DFT results

compound  symmetry  case  functional  remark  result  expt.
vanadium(III) fluoride  Pm-3m  -  optB88-vdW  without LO-TO splitting  highest zone-center phonon 534 cm-1  -
cadmium hafnium oxide Cd2HfO4  C2/m  -  PET-MAD-S 1.6 (machine-learned potential)  -  volume 13.4 Å³/atom  -
potassium yttrium oxide KYO2  P63/mmc  -  TM  -  volume 16.0 Å³/atom  -
HfMoSe2Te2  P-3m1  -  rVV10  -  bulk modulus 37 GPa  -
CoNiGeSi  Pmn21  -  PET-OMat-S (machine-learned potential)  -  lowest optical phonon at the zone centre (negative if imaginary) 125.0 cm⁻¹  -
SrO2  C2/c  -2.25% biaxial strain in the (001) plane  DFT (r2SCAN)  -  calculated smallest direct gap 3.887 eV  -
cesium sulfide  Fm-3m  -  DFT-PBEsol  -  volume 42.6 Å³/atom  Cs2S (Pnma): volume = 39.93 Å³/atom (diffraction)
Cs2H2S  C2/c  -  DFT (r2SCAN)  -  volume 27.3 Å³/atom  -